DFT results

crystal	space group	case	method	remark	result	expt.
SnGe2Si3N8	Pm	-	LDA	-	average high-frequency dielectric constant 4.925	-
TaW (100)	C2/m	11.2 Å film	PBEsol	-	WF 4.1 eV	-
TiTaWMo	Cmm2	-	EAM (force field)	-	incompressibility 201 GPa	-
InAlPAs	P3m1	-	optB86b-vdW	-	mean atomic volume 24 Å^3/atom	-
SrLiSn	P63/mmc	substitutional In impurity at the Sn site, 25% In	r2SCAN+rVV10	-	density of states N(E) averaged over approximately EF ± 0.4 eV 0.248 states/eV per atom	-
HfSn3Se2S6	C2/m	-	r2SCAN+rVV10	-	formation energy referenced to the P-3m1 phases of Sn2SeS3 and Hf2SeS3 50.60 meV/atom	-
Mg2PCl	P3m1	-	PBE	-	lattice parameter a 3.951 angstrom; unit-cell parameter c 6.514 angstrom	-
marcasite FeTe2 (001)	Pnnm	5.8 Å film	r²SCAN	doubtful	WF 4.9 eV	-
Si6Ge3CSn2	P1	-	PBEsol	-	mean bond length at the C site for 4-fold coordination 1.994 angstrom	-
wurtzite AlAs	P63mc	substitutional Zn impurity at the Al site, 1 in 18	PBE	doubtful	substitution energy E_sub 1.2 eV	-
α-quartz GeO2 (0001)	-	7.6 Å film	HSE06@PBE	-	EA 5.1 eV	-
Na2AgAl3O6	C2/m	-	MACE-MPA-0 (machine-learned potential)	-	incompressibility 140 GPa	-
C15b ZrNi5	-	substitutional Hf impurity at the Zr site, 1 in 4	PBE	-	lattice parameter a 6.699 angstrom; average nearest-neighbor distance at the 16-coordinate dopant site 2.801 angstrom; ΔV/V (per-atom volumes) -0.308 %	-
Al6AsP2Sb3	P31m	-	r²SCAN	-	conduction-band effective mass 0.17 m₀	-
WMoSe4	Pm	2D form, 1 layer	PBE+D3(BJ)	-	calculated band gap 1.5 eV	Mo0.5W0.5Se2 (monolayer, P63/mmc): optical gap 1.65 eV (monolayer, 12 K, photoluminescence)
rock-salt NaF	Fm-3m	-	PBEsol	-	calculated smallest valence-to-conduction band gap at the same k-point 6.188 eV	band gap 11.6 eV (NaCl structure)